Calculated properties

Crystal & Space group & Case & Method & Average volume per atom [A^3/atom] & lab value \\
\hline
bcc niobium & - & external pressure of 9 GPa & DFT-PBEsol & 17 & Nb (Im-3m) at ambient pressure: volume 18.07 Å³/atom (diffraction) \\
SiGe & Cm, No. 8 & - & GFN1-xTB (tight binding) & 23 & - \\
CsCl-type SiRu & Pm-3m & -1.6% biaxial strain in the (001) plane & PET-OMat-S (machine-learned potential) & 12 & - \\
Fe$_{4}$SnSi$_{3}$ & R3, No. 146 & uniaxial strain ∥ [0001]: +0.5% & DFT-PBE & 13 & - \\
Pb$_{2}$ZrNbO$_{6}$ & P4/mmm, No. 123 & -1% equibiaxial strain in (001) & SevenNet-0 (machine-learned potential) & 14 & - \\
Hf$_{3}$Zr$_{5}$N$_{8}$ & P$\bar{6}$m2, No. 187 & uniaxial strain ∥ [0001]: -1.5% & DFT (LDA) & 11 & - \\
cubic lanthanum aluminate & - & uniaxial strain ∥ [001]: +3% & PET-OMat-S (machine-learned potential) & 11 & unstrained LaAlO3 (Pm-3m): volume 11.08 Å³/atom (diffraction) \\
MoW & Cmmm, No. 65 & - & DFT-r2SCAN & 16 & - \\
delafossite AgRhO$_{2}$ & R$\bar{3}$m, No. 166 & - & WC & 13 & - \\
Fe$_{2}$Pt$_{3}$Ni$_{3}$ & P4mm, No. 99 & -0.75% equibiaxial strain in (001) & MACE-MPA-0 (machine-learned potential) & 13 & - \\
hcp Li & P63/mmc & - & DFT-r2SCAN & 21 & volume 21.34 Å³/atom (78 K, diffraction) \\
Hf$_{3}$Ti$_{2}$NbN$_{6}$ & Amm2, No. 38 & - & DFT-PBE & 11 & - \\
B$_{2}$NAs & P$\bar{4}$m2, No. 115 & -1% equibiaxial strain in (110) & GFN1-xTB (tight binding) & 9 & - \\
AlSbO4 & P3121 & at 1.5 GPa & PET-MAD-S 1.6 (machine-learned potential) & 15 & - \\
Cs2Li2TeSe3 & P3m1 & at 0.5 GPa & DFT-PBE & 36 & - \\
NaReO4 & I41/a & - & PBEsol+U & 14 & - \\